formula & space group & case & method & remark & result & measured \\
\hline
CsCl$_2$ & I4/mmm & -1.5% strain along the [100] axis, no transverse cell relaxation & DFT-r2SCAN & - & static permittivity 9.4 & - \\
Mg$_2$ScSn & P4/mmm & - & DFT-PBEsol & - & lowest optical phonon at the zone centre (negative if imaginary) 143.1 cm⁻¹ & - \\
TaSb4 & C2/c & on the lattice of VSb4 & DFT-HSE06 & doubtful: it relaxed to a cell whose proportions differ from the given one's by over 8% & theoretical band gap 0.00 eV & - \\
GaAl2BP4 & Pmm2 & at 1.5 GPa & DFT-r2SCAN & - & lattice constant a 3.652 Å; lattice constant b 7.370 Å; lattice constant c 5.280 Å; density 3.019 g/cm³; mean distance to the nearest neighbour 2.172 Å; shortest distance from P to its first shell of neighbours 1.999 Å & - \\
BeZn$_4$S$_4$Te & R3m & - & evGW0@r2SCAN & - & theoretical smallest direct gap 1.756 eV & - \\
cubic CaNbO$_3$ & - & - & r2SCAN-L & - & volume 12.8 Å³ per atom & - \\
Rb2TaSCl5 & I4mm & - & rev-vdW-DF2 & doubtful & hole mass (harmonic mean over directions) 1.562 m_e & - \\
In4NAs3 & Amm2 & -0.75% biaxial strain in the (001) plane & DFT-PBEsol & without LO-TO splitting & top optical phonon 435 cm⁻¹ & - \\
CaAuZn$_2$Ge & I4mm & - & DFT-HSE06 & - & density of states within about 0.2 eV of the Fermi level 0.264 states/eV per atom & - \\
TiWGe2Si2 & C2 & - & DFT-PBEsol & - & volume 14.4 Å³ per atom & - \\
AgFeSe2 & I-42d & on the lattice of AgFeS2 & DFT-HSE06 & - & net moment 0.00 μB per atom & - \\
RbIn$_2$BiI$_6$ & R3 & - & DFT-HSE06 & - & theoretical smallest direct gap 2.624 eV & - \\
TiSi2-type TiGe$_2$ & - & -1% isotropic strain within the (001) plane & HSE03 & - & theoretical band gap 0.00 eV & unstrained TiGe2 (Fddd): band gap 0 eV (metallic, no gap) \\
Pd$_3$Ga$_2$B & Pmm2 & - & r2SCAN-L & - & theoretical band gap 0.00 eV & - \\
KRbAsOF$_5$ & Imm2 & - & DFT-HSE06 & - & theoretical band gap 5.47 eV & - \\
ZnCd$_2$C$_3$N$_6$ & C2/m & -1% isotropic strain within the (010) plane & r2SCAN+D3(BJ)-ATM & - & energy relative to the unstrained cell 1.782 meV/atom; mean in-plane stress, positive in tension -2.358 GPa & - \\
CoAs & Pnma & - & DFT-HSE06 & - & theoretical band gap 0.00 eV & band gap 0 eV (metallic, no gap) \\
Al$_2$NP & Pmn2$_1$ & - & DFT-HSE06 & - & theoretical band gap 1.10 eV & - \\
Cu$_2$CoBr$_4$ & I-42m & - & DFT-HSE06 & - & volume 26.6 Å³ per atom & - \\
Nb$_4$Mo$_3$Pt & Pmmm & +3% isotropic strain within the (001) plane & MACE-MPA-0 (machine-learned potential) & - & lowest optical phonon at the zone centre (negative if imaginary) 71.18 cm⁻¹ & - \\
ZrGe$_2$ & P2$_1$/m & - & DFT-PBEsol & - & volume 17.8 Å³ per atom & ZrGe2 (Cmcm): volume 17.78 Å³/atom (diffraction) \\
Li$_3$CuCl$_4$ & I-42m & - & DFT-PBEsol & - & shear modulus (Hill average) 8.75 GPa; Young's modulus (Hill average) 23.98 GPa; elastic constant C11 37.19 GPa; elastic constant C12 27.37 GPa; elastic constant C13 27.58 GPa & - \\
Cd$_6$Zn$_2$SSe$_7$ & P3m1 & +3% isotropic strain within the (0001) plane & DFT-HSE06 & - & volume 28.1 Å³ per atom & - \\
KAsF$_6$ & R-3 & constrained to the KPF$_6$ lattice & DFT-PBEsol & - & lowest optical phonon at the zone centre (negative if imaginary) 56.16 cm⁻¹; mean electronic relative permittivity 2.068; long-wavelength refractive index (mean over directions) 1.438; birefringence (extraordinary less ordinary index) 0.015 & - \\